With r2SCAN+U, we obtain for K4ZnMnV4O14 (P42/m) a formation energy of -2.36 eV per atom. Calculations on TaWN2 (Pnma) with DFT-r2SCAN yield a formation energy of -0.78 eV per atom. Experimentally, CuInS2 (I-42d) has a formation enthalpy of -221.7 kJ/mol. Calculations on chalcopyrite CuInS$_{2}$ (#122) with DFT-r2SCAN yield a formation energy of -0.64 eV per atom. Calculations on Ba4Pd (I4/mmm) with r2SCAN+rVV10 yield a formation energy of -0.25 eV per atom.